Calculated properties

vdW-DF-cx gives hexagonal BN [No. 187] (+1.5% [0001] uniaxial strain) (remark: without LO-TO splitting) a highest phonon wavenumber at q = 0 (without LO–TO splitting) of 1386 1/cm. In the lab, unstrained BN (hexagonal layered (h-BN), P63/mmc) shows a highest zone-centre phonon of 1365 cm⁻¹ (powder, Raman spectroscopy).
r2SCAN meta-GGA gives cubic NW [No. 225] an average volume per atom of 10.2 A^3/atom. In the lab, NW (P-6m2) shows a volume of 10.23 Å³/atom (diffraction).
MACE-MPA-0+D3(BJ) (machine-learned potential) gives rhombohedral SiSbTe3 [R-3] a bulk modulus B of 21 GPa.
DFT (PBEsol) gives KNa2TlBrCl3 [Pm] (-3% biaxial strain in the (001) plane) an E$_{strain}$ of 4.629 meV atom⁻¹ and an average of the two in-plane principal stresses (tension taken as positive) of -0.931 GPa.
HSE12 gives trigonal Co$_2$Ga$_2$Ge [No. 164] an electronic density of states near the Fermi level (within about 0.2 eV) of 0.375 states/eV per atom.
HSE06 hybrid DFT predicts that orthorhombic FLaSe [No. 63] has an average volume per atom of 26.7 A^3/atom.
MACE-MPA-0 (machine-learned potential) gives In5AlAs2Sb4 [P3m1] (-2% biaxial strain in the (0001) plane) a lowest zone-center optical phonon frequency (negative if imaginary) of 21.50 1/cm.
MS0 gives tetragonal ordered Sn$_{0.25}$Si$_{0.75}$ [No. 115] (at 1 GPa) an average volume per atom of 23.1 A^3/atom.